wurtzite GaP (P63mc) / PBE / Debye temperature derived from elastic moduli 423.7 K; vs experiment: GaP (F-43m): Debye temperature = 446 K (300 K)
Ga2AlSbAs2 (P3m1) / LDA (remark: without LO-TO splitting) / ω_max(Γ) 369 cm^-1
Cd2ZnTe3 (Cmc21), -1% biaxial strain in the (010) plane / PBEsol / longest Zn–neighbour distance in the first coordination sphere 2.647 Å / strain perpendicular to the (010) plane 0.959 %
open-framework Si (Si24), (001) biaxial strain, ε = -0.75% / PBE / lowest optical-branch frequency at the BZ center (negative for an imaginary mode) 57.18 cm^-1
MgCdZn2O4 (P1) / MACE-MPA-0 (machine-learned potential) / atomic volume 14.0 Å³ per atom
GeZrO4 (R-3m) / PBE / harmonic mean of the directional hole effective masses 0.976 m_0
AuAsS (Pnma) / PBE / density ρ 7.095 g cm⁻³ / average nearest-neighbour interatomic distance 2.356 Å / lattice parameter along the a axis 11.95 Å / unit-cell parameter b 4.105 Å / lattice parameter c 5.801 Å / ⟨dNN⟩ (Au site, 4-fold coordination) 2.533 Å
Sr2AlNbO6 (P4/mmm) / r2SCAN / atomic volume 12.0 Å³ per atom
CuO2 (Fd-3m), (001) biaxial strain, ε = +2% / SevenNet-l3i5 (machine-learned potential) / atomic volume 11.7 Å³ per atom; vs experiment: unstrained CuO2 (Fmmm): volume = 18.93 Å³/atom (diffraction)
SnPtS4 (P-3m1), (0001) biaxial strain, ε = +1% / PET-OMAD-S+D3(BJ) (machine-learned potential) (remark: doubtful: it relaxed to a cell whose proportions differ from the given one's by over 8%) / atomic volume 18.3 Å³ per atom
LiF (Pm-3m), at 6 GPa / PBE+D4 / H − HB1 289.3 meV atom⁻¹
LaLuO3 (P3m1) / SCAN / calculated lowest direct band-gap energy E_dir 4.286 eV; vs experiment: LaLuO3 (Pnma): optical gap = 5.6 eV (at an unstated temperature, on a single crystal)
Ti2Sn (P6_3/mmc) / SevenNet-l3i5 (machine-learned potential) / formation enthalpy -0.36 eV per atom
WMo3S8 (Pmm2), (010) biaxial strain, ε = +3% / rev-vdW-DF2 / average electron effective mass 0.61 m_0
Ga3PSb2 (F222) / PBE / calculated bandgap 0.00 eV
Na3Cl2Br (P-6m2), ε_biax = +3% in the (0001) plane, all other strains zero / GW (G0W0@PBE) / calculated lowest direct band-gap energy E_dir 6.472 eV
In2Al2SbAs3 (R3m) / PBEsol / formation enthalpy -0.21 eV per atom
LiOs2AgO6 (R32) / SCAN / density of states N(E) averaged over approximately EF ± 0.2 eV 0.578 states/eV per atom
Ni2CuSn (Ama2), ε_biax = +1% in the (001) plane, all other strains zero / PBE / density of states N(E) averaged over approximately EF ± 0.2 eV 0.658 states/eV per atom / E_strain 3.137 meV atom⁻¹ / half-trace of the in-plane stress tensor (compression negative) 3.379 GPa
PtSn3S5Se3 (Pm) / MACE-MPA-0+D3(BJ) (machine-learned potential) / compression modulus 41 GPa
Ag5Ge2 (R-3m), (10-10) biaxial strain, ε = +0.5% / PBEsol / atomic volume 17.9 Å³ per atom
Pt2MgCoO4 (P2/m) / r2SCAN (remark: doubtful: it includes the strain energy of another functional's geometry) / formation enthalpy -1.38 eV per atom
VMoN2 (R-3m) / PBEsol / density of states N(E) averaged over approximately EF ± 0.2 eV 0.806 states/eV per atom / mean Fermi speed 4.010 10⁵ m/s
SrB6 (Pm-3m) / MACE-MPA-0 (machine-learned potential) / formation enthalpy -0.47 eV per atom; vs experiment: formation enthalpy = -50.4 kcal/mol, or -0.312 eV/atom (298 K)
GaTaCGe (P3m1) / PBE / density of states N(E) averaged over approximately EF ± 0.2 eV 0.368 states/eV per atom
CuAlPBr, nanosheet, biaxial strain ε∥ = -0.5% / LDA (remark: doubtful) / density of states N(E) averaged over approximately EF ± 0.2 eV 0.583 states/eV per atom
MgZn2O3 (C222) / PBE / atomic volume 12.3 Å³ per atom
Pd5CoSi2Ge (Amm2), -3% uniaxial strain along [100], other dimensions held / LDA / density of states N(E) averaged over approximately EF ± 0.2 eV 0.430 states/eV per atom
In3GaAl2N6 (Cm), -1.2% biaxial strain in the (001) plane / PBEsol / longest In–neighbour distance in the first coordination sphere 2.198 Å / strain perpendicular to the (001) plane 1.002 %
MgZn3O4 (P3m1) / r2SCAN / calculated lowest direct band-gap energy E_dir 1.615 eV; vs experiment: Mg0.25Zn0.75O (alloy, wurtzite, P63mc): band gap = 3.8 eV (film, 300 K, optical absorption)
ScZrMnCo (P4mm) / PET-OMat-S (machine-learned potential) / elastic modulus C44 46.02 GPa / VRH Poisson's ratio 0.289 / isotropic aggregate VP 5.016 km s⁻¹ / transverse sound velocity vt of the polycrystalline aggregate 2.731 km s⁻¹ / Debye temperature derived from elastic moduli 359.8 K
Al4P3As (Pm), (100) biaxial strain, ε = -0.75% / PET-OMAD-S+D3(BJ) (machine-learned potential) / E_strain 1.118 meV atom⁻¹ / half-trace of the in-plane stress tensor (compression negative) -1.168 GPa